DFT results

Q: What does r²SCAN+U give for Fe2OsO6 in P-31m?
A: The cell volume per atom is 10 Å³ per atom.

Q: What does r²SCAN+rVV10 give for Be2AsO2 in P3?
A: The cell volume per atom is 14 Å³ per atom.

Task: estimate the r²SCAN+rVV10 result for Ti3C2F2 in P-3m1.
Answer: cell volume per atom 11 Å³ per atom

Task: estimate the r2SCAN meta-GGA result for YPt2GaGe in Cmme (non-spin-polarized).
Answer: cell volume per atom 18 Å³ per atom

Task: estimate the r²SCAN+U result for V3Re2F15 in C2.
Answer: cell volume per atom 16 Å³ per atom

As measured, LiAuI4 (P21/c) has a volume of 33.09 Å³/atom (diffraction).
Q: What does r²SCAN+rVV10 give for LiAuI4 in P21/c?
A: The cell volume per atom is 33 Å³ per atom.

Q: What does r²SCAN+U give for Ra2CrF6 in I4/mmm?
A: The cell volume per atom is 16 Å³ per atom.

Task: estimate the DFT (PBE) result for Cs2NaI in R-3m.
Answer: cell volume per atom 71 Å³ per atom

Q: What does r²SCAN+rVV10 give for VBr3 in P63/mcm?
A: The cell volume per atom is 28 Å³ per atom.

Task: estimate the r²SCAN+D4 result for AuTaCl7 in P1 (non-spin-polarized).
Answer: cell volume per atom 28 Å³ per atom

Task: estimate the HSE06+D3 result for Cu2ZrCl6 in P-3.
Answer: cell volume per atom 22 Å³ per atom

Task: estimate the r²SCAN+rVV10 result for ordered Cs0.2Rb0.8F in C2/m.
Answer: cell volume per atom 23 Å³ per atom

In experiments on Nb2O5 (C2/c), the volume is 11.91 Å³/atom (diffraction).
Task: estimate the DFT (PBE) result for B-niobia.
Answer: cell volume per atom 12 Å³ per atom

Task: estimate the r2SCAN meta-GGA result for Zr4CdAl2 in Cmmm.
Answer: cell volume per atom 20 Å³ per atom

Q: What does r²SCAN+U+rVV10 give for WSiI2Cl5 in P21/m?
A: The cell volume per atom is 32 Å³ per atom.

Q: What does r²SCAN+rVV10 give for Th3U2Pd2Pt13 in C2/m?
A: The cell volume per atom is 18 Å³ per atom.

Q: What does r²SCAN+rVV10 give for Zr3Te4S in R-3m?
A: The cell volume per atom is 27 Å³ per atom.

In experiments on SrFeO2 (P4/mmm), the volume is 13.84 Å³/atom (diffraction).
Task: estimate the DFT (PBE) result for infinite-layer SrFeO2 in P4/mmm.
Answer: cell volume per atom 13 Å³ per atom

Q: What does r2SCAN meta-GGA give for ThPtAsN in P4/nmm (non-spin-polarized)?
A: The cell volume per atom is 19 Å³ per atom.

Experimentally, Cs2S2 (Immm) has a volume of 43.97 Å³/atom (diffraction).
Q: What does r²SCAN+rVV10 give for Cs2S2 (dicesium disulfide) in Immm?
A: The cell volume per atom is 41 Å³ per atom.

Q: What does r²SCAN+U give for NaCuNiF6 in P21?
A: The cell volume per atom is 12 Å³ per atom.

Task: estimate the r²SCAN+rVV10 result for Rb2NiBr6 in Fm-3m.
Answer: cell volume per atom 29 Å³ per atom

In the lab, Li2Si2O5 (Ccc2) shows a volume of 11.23 Å³/atom (293 K, diffraction).
Q: What does r2SCAN meta-GGA give for Li2Si2O5 in C2/c?
A: The cell volume per atom is 11 Å³ per atom.

Measurements on LiBiF4 (I41/a) find a volume of 13.25 Å³/atom (diffraction).
Task: estimate the DFT (PBE) result for scheelite-type LiBiF4.
Answer: cell volume per atom 14 Å³ per atom

Q: What does DFT (PBE) give for Li8Cu3Sb4 in P-43m?
A: The cell volume per atom is 17 Å³ per atom.

Q: What does r²SCAN+rVV10 give for Mn4P2Se in I-4m2?
A: The cell volume per atom is 20 Å³ per atom.

Task: estimate the r²SCAN+U result for K7Co8O16 in P4mm.
Answer: cell volume per atom 15 Å³ per atom

In experiments on LiGaSi (F-43m), the volume is 18.83 Å³/atom (diffraction).
Task: estimate the DFT (PBE) result for half-Heusler LiGaSi.
Answer: cell volume per atom 17 Å³ per atom

Q: What does r2SCAN meta-GGA give for Ca2Ni17 in R-3m?
A: The cell volume per atom is 12 Å³ per atom.

As measured, Cs2CeCl6 (P-3m1) has a volume of 32.48 Å³/atom (diffraction).
Task: estimate the r2SCAN meta-GGA result for Cs2CeCl6 in P-3m1.
Answer: cell volume per atom 33 Å³ per atom

Q: What does DFT (PBE) give for V2P (divanadium phosphide) in Pnma?
A: The cell volume per atom is 13 Å³ per atom.

Q: What does r²SCAN0 give for CsPF6 in Pa-3?
A: The cell volume per atom is 17 Å³ per atom.